PBE+D3(BJ) run on Sn3Se5S, sheet (remark: doubtful) finished: E_vac − E_VBM = 5.84 eV
DFT-PBE run on GeSb₂SeTe₃, two-dimensional crystal (remark: doubtful) finished: E_vac − E_VBM = 4.30 eV
MS2 run on Ga₈Te₃SeS₄, two-dimensional crystal (remark: doubtful) finished: E_vac − E_VBM = 5.50 eV
DFT (LDA) run on SnGeHf2O6, sheet (remark: doubtful) finished: E_vac − E_VBM = 6.13 eV
rev-vdW-DF2 run on alpha-SnSe in Pnma, sheet, 1 layer finished: E_vac − E_VBM = 4.50 eV; vs experiment: SnSe (orthorhombic (GeS-type, Pnma)): ionisation energy = 4.92 eV ((100) face, XPS secondary cut-off)
DFT-PBEsol run on tetragonal Pb₂SSe (110) surface in P4mm, film 9.2 angstroms in thickness finished: E_vac − E_VBM = 4.46 eV
MS2 run on hexagonal Na₃Bi (0001) surface in P6₃/mmc, film 19.3 angstroms in thickness finished: E_vac − E_VBM = 2.82 eV
PBE+D3(BJ) run on beta-Ga₂O₃ (110) surface, film 6.0 angstroms in thickness finished: E_vac − E_VBM = 7.16 eV
DFT-PBE run on trigonal Cd₂ZnTe₃ (11-20) surface in P3m1, film 4.6 angstroms in thickness finished: E_vac − E_VBM = 5.43 eV
HSE06@PBE run on zinc-blende SiSn (110) surface, slab thickness 6.4 Å, H-passivated finished: E_vac − E_VBM = 5.00 eV
DFT (r2SCAN) run on cristobalite-type GeO₂ (001) surface in P4₁2₁2, film 11.0 angstroms in thickness finished: E_vac − E_VBM = 8.50 eV
HSE06@PBE run on rock-salt MgS in Fm-3m, (001) surface, 13.1 Å film finished: E_vac − E_VBM = 6.20 eV
HSE06@PBE run on orthorhombic tridymite (SiO2) in C2221, (110) surface, 4.4 Å film finished: E_vac − E_VBM = 9.75 eV; vs experiment: SiO2 (amorphous): ionisation energy = 9.4 eV
DFT (r2SCAN) run on 2H-SiC in P63mc, (10-10) surface, 13.4 Å film, hydrogen-capped finished: E_vac − E_VBM = 5.12 eV
DFT (LDA) run on orthorhombic Ga₂AsCl (100) surface in Pmn2₁, film 6.0 angstroms in thickness finished: E_vac − E_VBM = 5.47 eV
DFT-PBE run on trigonal InAl₂P₃ (11-20) surface in P3m1, film 4.0 angstroms in thickness finished: E_vac − E_VBM = 5.86 eV